Calculated properties

cubic indium nitride by DFT (LDA) → cell volume per atom 15 Å^3/atom [lab value: InN (P63mc): volume = 15.39 Å³/atom (diffraction)]
BaCu₂HfS₄ in I222, no. 23 by rMS-RPBEl → cell volume per atom 25 Å^3/atom